{"formula": "orthorhombic aluminum gallium nitride AlGa2N3 (1 0 0)", "sg": "Cmc21", "case": "t_film = 9.5 Å", "xc": "HSE06@PBE", "computed minimum vertical band gap [eV]": 3.511, "measured": "AlGa2N3 (alloy, P63mc): band gap = 4.09 eV (film, photoluminescence peak)"}
{"formula": "Ga3AlBAs5", "sg": "Cm", "xc": "HSE", "computed minimum vertical band gap [eV]": 1.597}
{"formula": "calcium magnesium sulfide CaMgS2", "case": "(001)-cut slab, with a thickness of about 8 Å, orientation given in the ordered crystal's own axes", "xc": "HISS", "computed minimum vertical band gap [eV]": 4.689}
{"formula": "monoclinic Ga3PAs2 (1 0 0)", "sg": "C2", "case": "t_film = 17.8 Å", "xc": "HSE", "computed minimum vertical band gap [eV]": 1.567}
{"formula": "orthorhombic NaSr3Sb2H (1 0 0)", "sg": "Immm", "case": "t_film = 4.7 Å", "xc": "HSE", "computed minimum vertical band gap [eV]": 1.416}
{"formula": "tetragonal potassium sodium scandium fluoride K2NaScF6", "sg": "I4/m", "xc": "HSE12s", "computed minimum vertical band gap [eV]": 9.702}
{"formula": "orthorhombic GaAl3BAs5 (0 1 0)", "sg": "Imm2", "case": "t_film = 7.7 Å", "xc": "HSE", "computed minimum vertical band gap [eV]": 1.551}
{"formula": "monoclinic magnesium cadmium mercury telluride MgCd3HgTe5 (0 1 0)", "sg": "Cm", "case": "t_film = 4.6 Å", "xc": "WC", "computed minimum vertical band gap [eV]": 2.119}
{"formula": "InAl3N4", "sg": "R3m", "case": "(11-20) surface, 4.8 Å film", "xc": "LDA", "computed minimum vertical band gap [eV]": 0.909}
{"formula": "MgO", "sg": "P63mc", "case": "(11-20) surface, 8.1 Å film", "xc": "BLYP", "computed minimum vertical band gap [eV]": 2.907, "measured": "bulk MgO (magnesia, Fm-3m): band gap = 7.8 eV"}
{"formula": "trigonal magnesium zinc fluoride MgZn2F6", "sg": "P-31m", "xc": "HSEsol", "computed minimum vertical band gap [eV]": 7.120}
{"formula": "triclinic InSeO3F (0 0 1)", "sg": "P-1", "case": "t_film = 13.1 Å", "xc": "HSE", "computed minimum vertical band gap [eV]": 5.196}
{"formula": "cubic sodium thallium aluminum fluoride NaTl2AlF6 (1 1 0)", "sg": "Fm-3m", "case": "t_film = 5.9 Å", "xc": "HSE", "computed minimum vertical band gap [eV]": 5.444}
{"formula": "rhombohedral Ca2AuO2Br", "sg": "R-3m", "xc": "GGA-PBEsol", "computed minimum vertical band gap [eV]": 2.770}
{"formula": "orthorhombic barium calcium cadmium arsenide BaCaCdAs2 (1 1 0)", "sg": "Cmc21", "case": "t_film = 8.6 Å", "xc": "r2SCAN+D3(BJ)-ATM", "computed minimum vertical band gap [eV]": 1.112}
{"formula": "KNaPdSe2", "sg": "Cmc21", "case": "(110) surface, 3.6 Å film", "xc": "HISS", "computed minimum vertical band gap [eV]": 1.983}
{"formula": "monoclinic AlB2P2As", "sg": "C2", "xc": "HSE", "computed minimum vertical band gap [eV]": 1.333, "harmonic average of the effective mass of holes over crystal directions [m0]": 0.275}
{"formula": "monoclinic Bi2InS4I (0 1 0)", "sg": "C2/m", "case": "t_film = 9.8 Å", "xc": "HISS+SOC", "computed minimum vertical band gap [eV]": 1.926}
{"formula": "monoclinic MgGeO3", "sg": "P21/m", "case": "isolated sheet, 2L", "xc": "LDA", "computed minimum vertical band gap [eV]": 3.623, "measured": "bulk MgGeO3 (Pbca): optical gap = 5.68 eV (polycrystal, 295 K, diffuse reflectance)"}
{"formula": "monoclinic ZnSnAsSb (0 1 0)", "sg": "Cc", "case": "t_film = 4.3 Å", "xc": "HSE", "computed minimum vertical band gap [eV]": 1.504}
{"formula": "orthorhombic potassium phosphide KP (1 0 0)", "sg": "P212121", "case": "t_film = 6.0 Å", "xc": "HISS", "computed minimum vertical band gap [eV]": 1.618}
{"formula": "rhombohedral BiAsSe3", "sg": "R3m", "case": "isolated sheet, 3L", "xc": "HISS", "computed minimum vertical band gap [eV]": 1.012}
{"formula": "orthorhombic potassium gold selenide KAuSe (0 1 0)", "sg": "Cmcm", "case": "t_film = 8.1 Å", "xc": "GGA-PBEsol", "computed minimum vertical band gap [eV]": 2.056}
{"formula": "K3VO4", "sg": "I-42m", "case": "(100) surface, 13.9 Å film", "xc": "HSE", "computed minimum vertical band gap [eV]": 4.242}
{"formula": "alpha-Rb2Te", "sg": "Pnma", "case": "(010) surface, 11.0 Å film", "xc": "BEEF-vdW", "computed minimum vertical band gap [eV]": 1.216}
{"formula": "tetragonal cesium thallium niobium telluride CsTl2NbTe4 (1 0 0)", "sg": "I-42m", "case": "t_film = 16.4 Å", "xc": "HISS", "computed minimum vertical band gap [eV]": 2.118}
{"formula": "orthorhombic Ba2SeTe (0 0 1)", "sg": "Pmmn", "case": "t_film = 9.6 Å", "xc": "evGW0@r2SCAN", "computed minimum vertical band gap [eV]": 3.735}
{"formula": "MgHg3S3Se", "sg": "R3m", "case": "(11-20) surface, 10.4 Å film", "xc": "r²SCAN", "computed minimum vertical band gap [eV]": 1.125}
{"formula": "magnesium cadmium selenide MgCd4Se5", "case": "(010)-cut slab, ~9 Å slab cut parallel to the {110} planes of the cubic parent structure", "xc": "GAM", "computed minimum vertical band gap [eV]": 1.717}
{"formula": "monoclinic indium gallium phosphide In5GaP6 (1 0 0)", "sg": "C2", "case": "t_film = 18.5 Å", "xc": "MS0", "computed minimum vertical band gap [eV]": 1.477}
{"formula": "SnSe2", "sg": "R-3m", "case": "sheet, 1 layer", "xc": "PBEsol+D3(BJ)", "computed minimum vertical band gap [eV]": 1.220, "measured": "bulk SnSe2 (P-3m1): smallest direct gap = 1.62 eV (optical measurement)"}
{"formula": "Ga2AlAs3", "sg": "C2", "case": "(100) surface, 6.0 Å film", "xc": "HSE", "computed minimum vertical band gap [eV]": 0.870}